First-principles data

| compound | space group | case | experiment | functional | result |
|---|---|---|---|---|---|
| chalcopyrite CuGaS2 | - | - | - | DFT (PBE) | energy of formation -0.6 eV per atom |
| monoclinic As2Zn | - | - | formation enthalpy -73.61 kJ/mol (emf of a molten-salt cell) | LAK | energy of formation -0.3 eV per atom |
| Fe3Si | Fm-3m | - | volume 11.34 Å³/atom (diffraction) | MS2 | volume 11 Å³ per atom |
| B33 PdZr | - | - | PdZr (Cm): formation enthalpy -122.6 kJ/mol (high-temperature mixing calorimetry at 1400 K) | rev-vdW-DF2 | energy of formation -0.7 eV per atom |
| calcium indium niobium oxide Ca2InNbO6 | P2_1/c | - | - | DFT (PBEsol) | electronic permittivity 4.83 |
| alpha-PdTi | - | - | - | PBE+D3 | net moment 0.0 μB per atom |
| B1 FRb | - | - | band gap 10.3 eV (NaCl structure) | HSE06 hybrid DFT | calculated least direct gap 7.63 eV |
| H4Mg10O18Si3 | Pnn2 | - | H4Mg10O18Si3 (superhydrous B, Pnnm): formation enthalpy -9328 kJ/mol (298 K, drop-solution calorimetry) | DFT (PBE) | energy of formation -2.5 eV per atom |
| NaCl-type GdN | - | - | volume 15.62 Å³/atom (diffraction) | revPBE+D3 | volume 15 Å³ per atom |
| C-type Lu2O3 | - | - | - | HSEsol | elastic constant C33 256 GPa; elastic constant C44 86.5 GPa; elastic constant C66 86.5 GPa |
| FePS3 | C2/m | on the r2SCAN+rVV10 structure | - | HSE06 hybrid DFT | calculated least direct gap 2.71 eV |
| La2O2(SO4) | C2/c | - | band gap 5.3 eV (monoclinic) | optB88-vdW | calculated band gap 4.6 eV |
| hauerite (MnS2) | - | - | - | DFT-LDA | net moment 0.3 μB per atom |
| CrB-type NbB | Cmcm | - | volume 11.39 Å³/atom (diffraction) | revTPSS | volume 11 Å³ per atom |
| cesium cerium cadmium selenide CsCeCdSe3 | Cmcm | - | volume 32.91 Å³/atom (153 K, diffraction) | optB88-vdW | volume 33 Å³ per atom |
| rhodium antimonide RhSb3 | Im-3 | - | a = 9.232 Å (skutterudite, 298 K) | PBE+D3 | lattice constant a 9.266 Å |